DFT results

At the PBEsol+D3 level, InGa4Al3Sb8 (space group R3m) (remark: doubtful: the gap is so narrow that the bands may be crossed or inverted) shows a theoretical smallest direct gap of 0.070 eV.
According to HISS, wurtzite GaAs (space group P63mc) (+4.5% shear strain between [0001] and [11-20]) has a theoretical smallest direct gap of 1.690 eV, an energy relative to the unstrained cell of 6.134 meV/atom and a shear stress of 1.944 GPa. In experiments on unstrained GaAs (zincblende, F-43m), the band gap is 1.43 eV.
At the PET-OMAD-S (machine-learned potential) level, PdSn2 (space group #225) (uniaxial [001] strain of +3%) shows a volume of 22.5 Å³ per atom. Measurements on unstrained PdSn2 (I41/acd) find a volume of 21.37 Å³/atom (diffraction).
At the MN15-L level, SSe3SnV (space group #8) (lattice fixed to that of ZrSnSSe3) shows a density of states within about 0.2 eV of the Fermi level of 0.344 states/eV per atom, a spin polarisation near the Fermi level of 99.99 % and a largest spin moment on one atom of 1.963 μB.
According to hybrid DFT (HSE06), Ag3As11 (space group #8) ((001) biaxial strain, ε = +1%) has a lowest optical phonon at the zone centre (negative if imaginary) of 37.69 cm⁻¹.
At the hybrid DFT (HSE06) level, RhRu3Sn8 (space group #89) ((100) biaxial strain, ε = +2%) shows a lowest optical phonon at the zone centre (negative if imaginary) of 25.74 cm⁻¹.
At the HSE06+D3 level, 1T-HfS2 (space group P-3m1) shows a theoretical band gap of 1.97 eV. As measured, HfS2 (P-3m1) has a band gap of 1.96 eV (n-type).
According to r²SCAN+SOC, Co2PbSn3 (space group #42) has a volume of 18.6 Å³ per atom.